Simulation summary

tetragonal YPt2Ge2 [P4/nmm], under 6 GPa pressure
functional: r2SCAN-L
density of states within about 0.2 eV of the Fermi level: 0.505 states/eV per atom

monoclinic BaN6 [P21/m]
functional: PET-OMat-S (machine-learned potential)
formation energy: -0.29 eV per atom
experiment: formation enthalpy -22.3 kJ/mol (monoclinic, 298 K)

orthorhombic ordered Hf0.5Zr0.5Se5 [Amm2]
functional: HSE06+D3(BJ)
volume: 24.5 Å³ per atom

cubic NbV4Rh [F-43m]
functional: HISS
density of states within about 0.2 eV of the Fermi level: 0.796 states/eV per atom

tetragonal Sr3Sc2O5Te [P4/mmm]
functional: TASK
hole mass (harmonic mean over directions): 0.658 m_e

rhombohedral In2Al5P3As4 [R3m]
functional: EV93
hole mass (harmonic mean over directions): 0.314 m_e

triclinic Al4BiAs2 [P1]
functional: PET-OMat-S (machine-learned potential)
bulk modulus: 49 GPa

monoclinic CaCd2S3 [C2/m]
functional: HSE06 hybrid DFT
remark: doubtful
electron effective mass: 0.41 electron masses

rhombohedral V3Cr3Ge2 [R32], (0001)-plane biaxial strain: -0.8%
functional: PET-OMat-S (machine-learned potential)
volume: 12.6 Å³ per atom

rhombohedral Ti2Al3Pt3 [R-3m]
functional: HSE06 hybrid DFT
volume: 15.1 Å³ per atom

monoclinic KFeSe2 [C2/c], (001)-plane biaxial strain: -0.75%
functional: AM05
magnetic moment: 0.00 μB per atom

hexagonal Zn4ScGaO7 [P63/mmc]
functional: DFT (PBEsol)
formation energy: -1.99 eV per atom

orthorhombic FeCo4Pt6Cu [Pmm2]
functional: HSE06 hybrid DFT
remark: doubtful: the cell isn't fully relaxed
magnetic moment: 1.23 μB per atom

tetragonal MnRh4CuGa2 [P4/mmm]
functional: PBEsol+DMFT
largest lasting moment of a d shell in the paramagnet: 3.794 μB
largest instantaneous moment of a d shell: 3.928 μB

tetragonal WMo2Ni [P4/mmm]
functional: MACE-MPA-0 (machine-learned potential)
shear modulus (Hill average): 63.67 GPa
Young's modulus (Hill average): 177.3 GPa
elastic constant C11: 322.1 GPa
elastic constant C12: 243.8 GPa
elastic constant C13: 253.7 GPa
elastic constant C33: 334.2 GPa

Mg2HgZnS4 [R3m]
functional: r2SCANh
computed band gap: 2.17 eV

orthorhombic HgSbTe2 [Amm2]
functional: PET-MAD-S 1.6 (machine-learned potential)
volume: 30.3 Å³ per atom

tetragonal Ru2CoPt4Cu [P4/mmm]
functional: r2SCAN meta-GGA
formation energy: 0.02 eV per atom

Ti2ZnN [R-3m], +2.4% uniaxial strain along [1-100]
functional: r2SCAN meta-GGA
density of states within about 0.2 eV of the Fermi level: 0.572 states/eV per atom
mean Fermi velocity: 3.106 10⁵ m/s
energy relative to the unstrained cell: 5.103 meV/atom
uniaxial stress, positive in tension: 5.443 GPa

GeRhF6 [R-3]
functional: DFT-LDA
density of states within about 0.2 eV of the Fermi level: 0.436 states/eV per atom
spin polarisation near the Fermi level: 76.38 %
largest spin moment on one atom: 0.781 μB

chlorothiazide (C7H6ClN3O4S2) [P1], (001)-plane biaxial strain: +0.5%
functional: HSE06+D3
computed smallest direct gap: 4.628 eV

Pb2Sc2O5 [P4/mmm]
functional: r2SCAN+rVV10
volume: 14.6 Å³ per atom

Ru2TaVO8 [Imm2], +2.4% biaxial strain in the (010) plane, other dimensions held
functional: r2SCAN+SOC
density of states within about 0.4 eV of the Fermi level: 0.449 states/eV per atom

wurtzite HgSe
functional: SOGGA
elastic constant C44: 11.67 GPa
Poisson's ratio (Hill average): 0.379
longitudinal speed of sound in a polycrystal: 2.966 km/s
transverse speed of sound in a polycrystal: 1.308 km/s
elastic Debye temperature: 143.7 K
experiment: HgSe (F-43m): Poisson's ratio 0.361 (isotropic average of measured elastic constants), Debye temperature 151 K